compound & symmetry & case & method & remark & result & experiment \\
\hline
ordered Ga0.75Al0.25Te0.125Se0.875 & P3m1 & biaxially strained by +1% in the (10-10) plane, cell otherwise fixed & PBE+D3(BJ) & - & directionally averaged hole effective mass (harmonic mean) 0.274 m_e; E_strain 0.898 meV per atom; mean in-plane normal stress in the tension-positive convention 0.696 GPa & - \\
wurtzite InN & - & - & PBEsol+D3(BJ) & doubtful & G_VRH 45.81 GPa; modulus of elasticity (Hill average) 123.0 GPa; elastic stiffness c11 197.9 GPa; elastic stiffness c12 106.7 GPa; elastic stiffness c13 91.40 GPa; elastic stiffness c33 199.4 GPa & C12 = 104 GPa (wurtzite, 300 K); InN (P63mc): C11 = 225 GPa (film, grazing-incidence inelastic x-ray scattering), C13 = 108 GPa (film, grazing-incidence inelastic x-ray scattering), C33 = 265 GPa (film, grazing-incidence inelastic x-ray scattering) \\
Co2Cu3 intermetallic & R-3m & biaxial ε_∥ = -0.5%, (0001) plane & MEAM (force field) & - & E_strain 0.554 meV per atom; mean in-plane normal stress in the tension-positive convention -1.536 GPa & - \\
lead tin sulfide PbSnS2 & R-3m & in the unit cell of PbSnSe2 & PBE0 & - & calculated minimum direct band gap 1.402 eV & - \\
baddeleyite-type O2Ti & P21/c & - & PBE & - & E_form -2.98 eV per atom & O2Ti (rutile, P42/mnm): formation enthalpy = -912.7 kJ/mol (298 K) \\
ordered Sn0.25Ge0.375Si0.375 & P3m1 & under an applied pressure of 8 GPa & rev-vdW-DF2 & - & cell volume per atom 22.6 Å3/atom & - \\
Hg6Si2O7 & C2/m & -1% uniaxial strain along [010] & CHGNet 0.3.0 (machine-learned potential) & - & cell volume per atom 18.6 Å3/atom & unstrained Hg6Si2O7 (C2/m): volume = 16.74 Å³/atom (diffraction) \\
B2 AlCo & Pm-3m & - & r2SCAN & without LO-TO splitting & maximum zone-center phonon frequency (no LO-TO splitting) 351 cm^-1 & - \\